Computed values

Formula; Space group; Case; Method; Remark; Result; expt.
Hf1 Pt2 S4 Se2; P-3m1; -; rev-vdW-DF2; -; lowest optical phonon frequency at Γ (imaginary shown as negative) 17.46 cm⁻¹; -
KNa3C4N4; Fmm2; -; DFT (r2SCAN); -; calculated band gap 5.65 eV; -
Sn5S2Se2Te; R3m; -; hybrid DFT (HSE06); -; calculated band gap 0.35 eV; -
rhombohedral germanium telluride; -; P = 1.5 GPa; hybrid DFT (HSE06); -; calculated band gap 0.65 eV; GeTe (R3m) at ambient pressure: optical gap = 0.5 eV
S2 Se4 Sn2 Zr1; P-3m1; lattice parameters set to Sn₂TiS₂Se₄ values; r²SCAN+rVV10; -; "average nearest-neighbor distance 2.641 Å; average distance from the Zr site to its 6 nearest neighbors 2.570 Å"; -
CsKH2Cl4; I422; -; AFQMC; -; cohesive energy 2.898 eV atom⁻¹; -
Pb1 Se1 Sn4 Te4; I4mm; biaxially strained by +1% in the (100) plane; hybrid DFT (HSE06); -; calculated band gap 0.33 eV; -
Al4 In1 P2 Sb3; R3m; -; PET-OMat-S (machine-learned potential); without LO-TO splitting; highest phonon wavenumber at q = 0 (without LO–TO splitting) 410 cm⁻¹; -
lanthanum vanadate (LaVO₄); Pban; -; DFT (r2SCAN); doubtful: differences from other cells or methods may come from unequal k-meshes, smearings or other settings; "directionally averaged linear coefficient of thermal expansion (CTE) at 300 K 7.135 10⁻⁶/K; Grüneisen constant γ at 300 K 1.189"; LaVO4 (P21/c): linear thermal expansion coefficient = 9.74 10⁻⁶/K (303 to 1173 K, high-temperature powder XRD)
Cd1 I1 O2 Sb1; P2₁/m; -; AM05+U; -; direction-averaged hole mass m_h (harmonic mean) 0.830 mₑ; -
Ge1 K1 P1; R3m; -; DFT (PBEsol); -; lowest optical phonon frequency at Γ (imaginary shown as negative) 96.64 cm⁻¹; -
Cd1 Pb5 Se3 Te3; P3m1; -; DFT (r2SCAN); without LO-TO splitting; highest phonon wavenumber at q = 0 (without LO–TO splitting) 139 cm⁻¹; -
In2 Na2 S3 Se1; C2; -; DFT (r2SCAN); without LO-TO splitting; highest phonon wavenumber at q = 0 (without LO–TO splitting) 330 cm⁻¹; -
In2SiGeO7; Imma; -; DFT (PBEsol); -; bulk elastic modulus 227 GPa; -
Al1 F6 La1; Fm-3m; -; r²SCAN+D3(BJ); doubtful; direction-averaged hole mass m_h (harmonic mean) 5.817 mₑ; -
ferroelectric lithium niobate; R3c; biaxially strained by -1% in the (11-20) plane; hybrid DFT (HSE06); -; lowest optical phonon frequency at Γ (imaginary shown as negative) 154.2 cm⁻¹; -
Ba4RhAsBr2; P2/m; -; r²SCAN+D3(BJ); -; "average ε_∞ 6.480; directionally averaged long-wavelength refractive index 2.546"; -
AgCuCdSiTe4; I-4; -; DFT (PBEsol); without LO-TO splitting; highest phonon wavenumber at q = 0 (without LO–TO splitting) 343 cm⁻¹; -
Hf3 Nb5 Ru4; I4/mmm; -; SevenNet-l3i5 (machine-learned potential); without LO-TO splitting; highest phonon wavenumber at q = 0 (without LO–TO splitting) 166 cm⁻¹; -
Cd2 Mg1 S4 Zn1; P-42m; -; DFT (PBEsol); -; calculated smallest valence-to-conduction band gap at the same k-point 1.698 eV; -
N5 Nb2 V1 Zr2; P3m1; lattice parameters set to Ta₂Nb₂VN₅ values; DFT (r2SCAN); -; density of states within about 0.2 eV of the Fermi energy 0.323 states/eV per atom; -
S3 Se1 Zr2; C2/m; -; HSE06+D3(BJ); -; ΔH_f -1.77 eV atom⁻¹; -
Ag1 Cs1 F6 Hf1; P312; under +2.25% shear between [1-100] and [11-20]; DFT (r2SCAN); -; "E_strain 0.098 meV atom⁻¹; σ_shear 0.069 GPa"; -
Br1 F4 I3 Sn4; Cm; -; r²SCAN+rVV10+SOC; -; mean atomic volume 25.8 Å^3/atom; -